Calculated properties

formula	space group	case	functional	result	lab value
TlAlPAs(11-20) surface	P3m1	4.1 Å thick	optB88-vdW	theoretical minimum vertical band gap 1.887 eV	-
As2SSe2	-	P_S center (1-fold site) in a sheet, 16.7% P doping	GGA-PBEsol	out-of-plane distance between the outermost atoms 5.885 Å; avg. dopant–NN distance 2.347 Å; change in the in-plane area per atom -2.589 %	-
Cu2O	Pn-3m	-	rigid-ion Morse (force field)	volume per atom 13.0 Å³/atom	volume = 12.96 Å³/atom (diffraction)
BN	-	freestanding sheet	SCAN	electron affinity 0.84 eV	-
Pd2GeSi(100) surface	Pmn21	3.4 Å thick	GGA-PBEsol	E_vac − EF 4.77 eV	-
HfTiSi2(010) surface	Pmc21	10.3 Å thick	GGA-PBE	mean distance to the closest neighbouring atom 2.517 Å; height difference between the highest and lowest nuclei in the film 9.336 Å; minimum interatomic distance 2.388 Å	-
ZrTiN(100) surface	Cmmm	6.9 Å thick	GGA-PBEsol	E_vac − EF 3.64 eV	-
Ga6Te3SeS2	-	freestanding sheet	HSE	theoretical energy gap 1.88 eV	-